Calculated properties

Cr5Mn (space group Cmmm) was studied in DFT (r2SCAN) (remark: doubtful), where its V/N equals 13.3 Å3/atom.

In the lab, CsAgBr2 (Cmcm) shows a volume of 33.86 Å³/atom (diffraction). CsAgBr2 (space group R-3m) was studied in DFT (r2SCAN), where its V/N equals 33.7 Å3/atom.

HfNiSi2 (space group Pmn2_1) was studied in DFT (r2SCAN), where its V/N equals 13.9 Å3/atom.

Co3Al2Ge2 (space group Immm) (+1% biaxial strain in the (100) plane) was studied in CHGNet 0.3.0 (machine-learned potential), where its V/N equals 13.1 Å3/atom.

Within SOGGA11, ordered Hf0.25Zr0.75N (space group Pmmm) is found to have a V/N of 11.8 Å3/atom.

ZnCdO2 (space group P4/mmm) was studied in SevenNet-0 (machine-learned potential), where its V/N equals 12.1 Å3/atom.

Ra2ZnF6 (space group P-3m1) was studied in DFT (PBEsol), where its V/N equals 15.2 Å3/atom.

Within DFT-LDA, CsNaMg2P2 (space group P4mm) is found to have a V/N of 25.4 Å3/atom.

Within SevenNet-l3i5 (machine-learned potential), Ti5Cr (space group P-1) is found to have a V/N of 16.2 Å3/atom.

Within DFT (r2SCAN), Zr3Ru (space group Immm) is found to have a V/N of 20.1 Å3/atom.

Within PET-MAD-S 1.6+D3(BJ) (machine-learned potential), FrBrCl (space group C2/m) (at 2 GPa) is found to have a V/N of 36.3 Å3/atom.

Within DFT (r2SCAN), RuPt2 (space group I4/mmm) is found to have a V/N of 14.7 Å3/atom.

Mn6GaSn2Si3 (space group Cmmm) (at 4 GPa) was studied in DFT (PBEsol), where its V/N equals 12.4 Å3/atom.

Within r2SCAN+D4, CdHg3STe3 (space group Amm2) (-0.8% biaxial strain in the (001) plane) is found to have a V/N of 32.3 Å3/atom.

NiGeO3 (space group R-3) was studied in DFT (r2SCAN), where its V/N equals 9.6 Å3/atom.

PbSnSSe (space group R3m) was studied in hybrid DFT (HSE06), where its V/N equals 26.9 Å3/atom.

Within DFT (PBEsol), CsSrTlCl6 (space group P312) is found to have a V/N of 37.0 Å3/atom.

Al2Te5 (space group Cmc2_1) (-1% biaxial strain in the (001) plane) was studied in DFT-LDA, where its V/N equals 30.8 Å3/atom.

Within DFT (PBEsol), CsNdS2 (space group R-3m) is found to have a V/N of 29.7 Å3/atom.

AgGaSSe (space group I212121) was studied in r2SCAN+SOC, where its V/N equals 23.1 Å3/atom.

In the lab, NiAl (Pm-3m) shows a volume of 11.96 Å³/atom (diffraction). Within SevenNet-0 (machine-learned potential), B2 NiAl is found to have a V/N of 12.0 Å3/atom.

Within DFT (r2SCAN), SrNi2Zn2 (space group Fmmm) is found to have a V/N of 17.3 Å3/atom.

Within TM, Rb2K2BeAs2 (space group R-3m) is found to have a V/N of 35.5 Å3/atom.

ordered Mg0.4Zn0.6O (space group R3m) was studied in DFT (r2SCAN), where its V/N equals 11.8 Å3/atom.